- MnTe in Fm3̄m: PET-OMat-S (machine-learned potential) (remark: not the ground state) E_f -0.08 eV per atom [measured: MnTe (P63/mmc): formation enthalpy -111.3 kJ/mol, or -0.5768 eV/atom (powder, 298 K, calorimetry)]
- Al₄NPSb₂ in R3m: PBEsol electronic DOS in a window of about ±0.2 eV centered on the Fermi energy 0.229 states/eV per atom
- PtNiGeSi in Pm: PBEsol unit-cell parameter a 5.481 Å, lattice parameter b 3.473 Å, lattice parameter c 5.875 Å, density 10.53 g/cm^3, mean distance to the closest neighbouring atom 2.355 Å, β (conventional cell) 90.42 degrees
- Li₂TaNbO₆ in R3̄: PBEsol incompressibility 149 GPa
- Sn₂HfGeN₄ in Cm: HSE06@PBE calculated minimum direct band gap 2.327 eV
- WC-type NbN, at 3 GPa: PBE atomic volume 10.8 Å^3/atom [measured: NbN (P-6m2) at ambient pressure: volume 10.44 Å³/atom (diffraction)]
- Y2PbTiO6 in R32: PBEsol E_f -2.72 eV per atom
- RuWO₅ in I4mm, on the lattice of SnWO5: PBEsol (remark: doubtful) max. atomic spin moment ms 1.520 Bohr magnetons
- CdTiO₂Se in P4/mmm: PBEsol electronic DOS in a window of about ±0.2 eV centered on the Fermi energy 0.154 states/eV per atom
- PtNi₃ in C2/m, no spin: PW91 (remark: doubtful: it includes the strain energy of another functional's geometry) E − E(FM start) 53.97 meV per Ni atom
- TiMoCoAl in Pmmm, -1.5% biaxial strain in the (010) plane: PBE lowest zone-center optical phonon frequency (negative if imaginary) 116.8 cm⁻¹
- PbGe₂C₃ in P3m1: PBE incompressibility 126 GPa
- Lu₄Mn₇Ge₆ in Im3̄m: PBE E_f -0.38 eV per atom
- SiGe₃O₈ in C2: SevenNet-l3i5 (machine-learned potential) atomic volume 15.6 Å^3/atom
- PtSi in F-43m: r2SCAN atomic volume 19.5 Å^3/atom [measured: PtSi (Pnma): volume 14.95 Å³/atom (diffraction)]
- Hf₂Ta₃O₁₀ in C2/m: PBEsol ⟨d⟩ from the Ta site to its 8 NNs 2.151 Å